Computed values

GFN1-xTB (tight binding) run on 2H-tungsten diselenide, +3.6% biaxial strain in the (0001) plane (remark: without LO-TO splitting) finished: top optical phonon = 296 cm-1; vs observed: unstrained WSe2 (P63/mmc): highest zone-centre phonon 310 cm⁻¹ (resonant Raman scattering)
GGA-PBE run on zincblende indium phosphide (space group F4̄3m), +2% biaxial strain in the (001) plane, other dimensions held (remark: without LO-TO splitting) finished: top optical phonon = 268 cm-1; vs observed: unstrained InP (zinc blende, F-43m): highest zone-centre phonon 302 cm⁻¹ (confocal micro-Raman)
spline MEAM (force field) run on omega-phase titanium, +1% uniaxial strain along [11-20], other dimensions held (remark: without LO-TO splitting) finished: top optical phonon = 212 cm-1
PET-MAD-S 1.6 (machine-learned potential) run on Ag₂AsPbSr₂ (space group P6̄m2) (remark: without LO-TO splitting) finished: top optical phonon = 165 cm-1
SevenNet-l3i5 (machine-learned potential) run on half-Heusler BiNiSc (remark: without LO-TO splitting) finished: top optical phonon = 196 cm-1
GGA-PBEsol run on Ga2AsCl (space group Pmn21), -1% biaxial strain in the (001) plane (remark: without LO-TO splitting) finished: top optical phonon = 292 cm-1
PW91 run on hcp Rh (space group P63/mmc) (remark: without LO-TO splitting) finished: top optical phonon = 247 cm-1
PET-OMat-S+D3(BJ) (machine-learned potential) run on N₅Sc₃Y₂ (space group R3̄m) (remark: without LO-TO splitting) finished: top optical phonon = 611 cm-1
Tersoff (force field) run on GeSi (space group P2₁/m), +2% biaxial strain in the (001) plane (remark: without LO-TO splitting) finished: top optical phonon = 500 cm-1; vs observed: Si0.5Ge0.5 (diamond-type random alloy, Fd-3m): highest zone-centre phonon 490 cm⁻¹ (film, 300 K, Raman scattering)
PET-OMat-S (machine-learned potential) run on AuNiPtZn (space group F4̄3m) (remark: without LO-TO splitting) finished: top optical phonon = 179 cm-1
optB88-vdW run on cuprite (cuprous oxide) (remark: without LO-TO splitting) finished: top optical phonon = 619 cm-1; vs observed: highest zone-centre phonon 605 cm⁻¹ (cuprite, single crystal, infrared reflectance with Kramers-Kronig transformation)
GGA-PBE run on zinc-blende CdS (space group F-43m), -0.5% biaxial strain in the (001) plane (remark: without LO-TO splitting) finished: top optical phonon = 221 cm-1; vs observed: CdS (F-43m): highest zone-centre phonon 246 cm⁻¹ (film, 4.1 nm, 100 K, in situ resonant Raman)
GGA-PBEsol run on GeSeSnTe (space group Pmm2) (remark: without LO-TO splitting) finished: top optical phonon = 158 cm-1
PET-OMat-S (machine-learned potential) run on Ca₂NiO₆Ti (space group P4/mmm) (remark: without LO-TO splitting) finished: top optical phonon = 726 cm-1
GGA-PBEsol run on zinc silicon nitride (ZnSiN₂) (space group P3m1), +1.6% uniaxial strain along [1-100], other dimensions held (remark: without LO-TO splitting) finished: top optical phonon = 987 cm-1
GGA-PBE run on HfN₂Ru (space group P6̄m2) (remark: without LO-TO splitting) finished: top optical phonon = 579 cm-1
PET-OMAD-S (machine-learned potential) run on potassium cadmium trichloride (KCdCl₃) (space group Pm3̄m) (remark: without LO-TO splitting) finished: top optical phonon = 255 cm-1
EAM (force field) run on Fe4Co3Pd (space group Cmmm) (remark: without LO-TO splitting) finished: top optical phonon = 295 cm-1
CHGNet 0.3.0 (machine-learned potential) run on B3 magnesium oxide (remark: without LO-TO splitting) finished: top optical phonon = 424 cm-1; vs observed: MgO (rocksalt, Fm-3m): highest zone-centre phonon 396 cm⁻¹ (single crystal, 300 K, infrared spectroscopic ellipsometry)
PET-MAD-S 1.6 (machine-learned potential) run on TaMoC2 (space group P4/mmm) (remark: without LO-TO splitting) finished: top optical phonon = 526 cm-1
r2SCAN meta-GGA run on LiAu2 (space group P-3m1) (remark: without LO-TO splitting) finished: top optical phonon = 405 cm-1
PET-OMAD-S (machine-learned potential) run on NbTe4 (space group P4/mcc) (remark: without LO-TO splitting) finished: top optical phonon = 227 cm-1
SevenNet-0 (machine-learned potential) run on CaNbO₆PbZr (space group F4̄3m) (remark: without LO-TO splitting) finished: top optical phonon = 758 cm-1
MACE-MPA-0 (machine-learned potential) run on BGaP₂ (space group R3m), +1% uniaxial strain along [0001] (remark: without LO-TO splitting) finished: top optical phonon = 540 cm-1